Simulation summary

| crystal | space group | system | theory | remark | result | expt. |
|---|---|---|---|---|---|---|
| 4Hb-TaS₂ | - | - | rVV10 | - | N(E) within ~0.4 eV of E_F 0.542 states/eV per atom | - |
| TiNH | P4/nmm | - | r2SCAN | - | cell length a 3.491 angstrom; cell parameter along the c axis 4.681 angstrom; mass density 3.661 g/cm3; nearest-neighbor distance averaged over all atoms 2.067 angstrom; Ti–neighbour distance averaged over the 8 closest atoms 2.111 angstrom | - |
| Zr₄N(110) surface | Cmce | 8.4 Å slab | MS-B86bl | doubtful: it includes the strain energy of another functional's geometry | surface energy γ 2.20 J/m2 | - |
| Ba₂PtCuSb₂ | P6̄m2 | Sn_Sb (next to 3 Pt), 1 out of 8 | r2SCAN | - | cell length a 4.574 angstrom; cell parameter along the c axis 9.823 angstrom; mean dopant-site bond length (CN = 3) 2.620 angstrom; relative change in volume per atom 0.038 % | - |
| ZrTiPdIn(110) surface | P4mm | 12.8 Å slab | MGGAC | - | calculated electronic band gap 0.00 eV | - |
| LaYSeS | R3m | - | HSE06 | - | calculated electronic band gap 0.00 eV | - |
| Ga5AlP2As4 | P3m1 | Ge substituting for P (site 2 of 2), 1 in 8 | PBEsol | doubtful | total spin magnetic moment of the cell 0.401 μB; maximum local spin moment 0.046 μB | - |
| ZrFeCoGa | F4̄3m | neutral Co_Zr, 32 atoms/cell | PBEsol | - | N(E) within ~0.4 eV of E_F 0.733 states/eV per atom; spin polarisation in the vicinity of the Fermi level -4.21 %; total spin magnetic moment of the cell 3.142 μB; maximum local spin moment 1.523 μB | - |
| Zr3AuC | Cmcm | (110) surface, 12.9 Å film | AM05 | - | calculated electronic band gap 0.00 eV | - |
| Ge3N4 | I41/amd | Ru substituting for Ge (6-fold site), 1 in 12 | PBEsol | - | energy of substitution 1.72 eV | - |
| Au₈Al(101) surface | I4/mmm | 10.8 Å slab | LDA | doubtful: it includes the strain energy of another functional's geometry | surface energy γ 1.63 J/m2 | - |
| AsOF | Cc | P_As, 1 out of 12 | HSEsol | - | calculated largest gap near E_F 5.128 eV; calculated energy of the lowest unoccupied state relative to the highest occupied state 5.128 eV | - |
| Sr₄Pt₂Cd₆Al₇Ga | I4̄2m | - | r2SCAN | doubtful | N(E) within ~0.4 eV of E_F 0.403 states/eV per atom | - |
| Mg₂HgTe₃ | Cc | - | r²SCAN-L | doubtful: it includes the strain energy of another functional's geometry | ΔE_f -0.70 eV/atom | - |
| Hf₂Zr₂TaS₁₀ | P3̄m1 | - | MS1 | - | N(E) within ~0.4 eV of E_F 0.207 states/eV per atom | - |
| LuPO4 | I41/a | - | WC | doubtful: it includes the strain energy of another functional's geometry | ΔE_f -2.94 eV/atom | LuPO4 (I41/amd): formation enthalpy = -1956 kJ/mol (powder, 298.15 K, oxide-melt solution calorimetry) |
| ordered AlAs₀.₂₅Sb₀.₇₅ | I4̄2m | neutral Asᵢ, supercell size: 32 atoms, reference: pure elements | HSE06 | doubtful: it includes the strain energy of another functional's geometry | E_form 2.76 eV | - |
| Ca₄Pt₃ | R3̄m | - | PBEsol | - | N(E) within ~0.2 eV of E_F 0.336 states/eV per atom | - |
| La2PdAu3Ge4 | C222 | - | r2SCAN | - | N(E) within ~0.4 eV of E_F 0.385 states/eV per atom | - |
| Rh₄Pt₅(110) surface | I4/mmm | 11.6 Å slab | PBEsol | - | N(E) within ~0.2 eV of E_F 1.878 states/eV per atom | - |
| SrPt3 | R-3m | - | PBEsol | - | N(E) within ~0.4 eV of E_F 0.577 states/eV per atom | - |
| InAl₄As₃Sb₂ | C2 | - | HSEsol | - | calculated minimum vertical band gap 1.882 eV | - |
| ordered Mg₀.₂₅Cd₀.₇₅Te | P4̄3m | Sb_Te, 1 out of 16 | AM05 | doubtful: it includes the strain energy of another functional's geometry | energy of substitution 1.85 eV | - |
| Rh₈Co(001) surface | I4/mmm | 3.7 Å slab | r2SCAN | not the ground state | N(E) within ~0.2 eV of E_F 1.311 states/eV per atom; spin polarisation in the vicinity of the Fermi level -15.80 %; maximum local spin moment 2.244 μB | - |
| InAlPSb | Pmm2 | neutral Sb_P (site 2 of 3), supercell size: 24 atoms, reference: pure elements | MACE-MPA-0 (machine-learned potential) | - | E_form 0.83 eV | - |
| Ta₃V₃Si₂ | R32 | - | PET-OMat-S (machine-learned potential) | - | Voigt–Reuss–Hill shear modulus 83.12 GPa; VRH Young's modulus 215.8 GPa; max. Γ phonon freq. (computed cell) 298.5 cm-1; mixing enthalpy with respect to Pm3̄n V₃Si and Pm3̄n Ta₃Si 39.72 meV atom⁻¹; Poisson's ratio from the Hill-averaged bulk and shear moduli 0.298; polycrystalline longitudinal sound velocity 5.264 km/s | - |
| SrSc₄Ni₅(110) surface | P4/mmm | 4.5 Å slab | MACE-MPA-0 (machine-learned potential) | - | surface energy γ 0.80 J/m2 | - |
| Y₄Al₂O | - | (100) slab, ca. 11 Å thick, in the ordered crystal's own setting, outermost Y sites occupied by Er | PBEsol | - | nearest-neighbor distance averaged over all atoms 2.601 angstrom; z_max − z_min of the atomic positions 9.651 angstrom; substituent–host NN distance in the slab 2.289 angstrom | - |
| beta-ZnB₄O₇ | - | Al_B (site 1 of 2), 1 out of 16 | HSE06 | doubtful: it includes the strain energy of another functional's geometry | energy of substitution -1.04 eV | - |
| VNi₃RuSi₃ | I2₁2₁2₁ | - | PET-OMat-S (machine-learned potential) | - | polycrystalline shear wave velocity 2.776 km/s; elastic Debye temperature θ_D 408.2 K | - |
| YNi3Ga2 | P6/mmm | - | MGGAC | - | N(E) within ~0.4 eV of E_F 0.522 states/eV per atom | - |
| Li₂TiN₂(112̄0) surface | P3̄m1 | 6.1 Å slab | rev-vdW-DF2 | - | calculated electronic band gap 1.72 eV | - |